Computed values

1. SrCaBr2F2 [Pmma]: HSE computed energy band gap 6.24 eV
2. Mn3ZnN [Pm-3m, #221]: GGA-PBE V/N 11.2 Å^3/atom [observed: volume 11.88 Å³/atom (diffraction)]
3. TmNiSi2 [Cmcm, #63]: GGA-PBE V/N 15.9 Å^3/atom
4. FePO4 [C2/c]: r2SCAN+U modulus of rigidity (G) 31 GPa, Young's modulus 74 GPa
5. YCo2B2C [I4/mmm]: GGA-PBE ρ 6.20 g cm⁻³, formation energy ΔE_cp relative to the most competing phases 29 meV per atom, cohesive energy 6.22 eV per atom, total DOS at the Fermi energy 0.70 per eV per atom
6. delta′-Ti2N: r²SCAN modulus of rigidity (G) 114.7 GPa, Young's modulus 287 GPa
7. Cs4RbBr5 [R-3m]: r2SCAN+rVV10 ρ 4.46 g cm⁻³, formation energy ΔE_cp relative to the most competing phases 5 meV per atom, cohesive energy 3.18 eV per atom
8. K2Cu2Zr3Se8 [C2/m]: GGA-PBE E_f -1.19 eV per atom
9. UNiGe [Pnma, #62]: r²SCAN V/N 17.9 Å^3/atom
10. Au4P2S6 [C2/m]: optB86b-vdW magnetic moment 0.00 μB per atom
11. BaReF6 [R-3m, #166]: r²SCAN largest atomic magnetic moment 1.47 μ_B, μ_0M_s 0.29 T, ferromagnetic stabilization energy relative to the lowest competing magnetic order 0.0 meV per magnetic atom
12. BaAl2O4 [R-3, #148]: r²SCAN ρ 3.42 g cm⁻³, formation energy ΔE_cp relative to the most competing phases 191 meV per atom, cohesive energy 6.08 eV per atom [observed: BaAl2O4 (P63): density 3.99 g/cm³]
13. defect chalcopyrite CdAl2Se4 [I-4]: a learned potential, harmonic, on a structure that the potential relaxed and DFT didn't MLIP-predicted lowest ω_opt(Γ) (< 0 if imaginary) 69 cm⁻¹, highest zone-centre mode wavenumber from an ML force field neglecting LO/TO splitting 387 cm⁻¹, minimum phonon frequency over cell-doubling q-points with a machine-learned interatomic potential (negative values denote imaginary frequencies) 43 cm⁻¹, MLIP minimum phonon frequency ω_min (negative if imaginary, otherwise 0) 0 cm⁻¹, MLIP maximum phonon frequency 413 cm⁻¹, mean phonon frequency ⟨ω⟩ (MLIP) 194 cm⁻¹
14. ScIrGa [Pnma, #62]: r²SCAN V/N 17.0 Å^3/atom
15. Cs3BiF6 [P21/c, #14]: HSE computed energy band gap 6.31 eV
16. RbZnScF6 [F-43m]: r²SCAN V/N 15.0 Å^3/atom
17. LiRhRuI6 [Fdd2, #43]: HSE computed smallest direct gap 1.57 eV
18. orthorhombic Cu2GeSe3 [Imm2]: r2SCAN+rVV10 modulus of rigidity (G) 29 GPa, Young's modulus 76 GPa
19. Ni2MnSi [Pmmn, #59]: r²SCAN largest atomic magnetic moment 3.48 μ_B, μ_0M_s 1.10 T, spin polarization ratio at the Fermi energy (absolute value) 18 %, ferromagnetic stabilization energy relative to the lowest competing magnetic order 51 meV per magnetic atom
20. ZnS2O7 [C2, #5]: DD-r2SCANH with spin-orbit coupling computed energy band gap 9.35 eV
21. Ca3Sb2 [I-4, #82], spin-unpolarized: r2SCAN+rVV10 ρ 3.84 g cm⁻³, cohesive energy 3.57 eV per atom
22. MnNiSn4 [I4/mcm, #140]: r2SCAN+rVV10 magnetic moment 0.00 μB per atom
23. BiZnS2Cl [Pnma, #62]: r²SCAN magnetic moment 0.00 μB per atom
24. NaCo2Al3O9 [P-3]: r²SCAN (remark: the magnetic order is undecided) largest atomic magnetic moment 0.69 μ_B, μ_0M_s 0.17 T, spin polarization ratio at the Fermi energy (absolute value) 100 %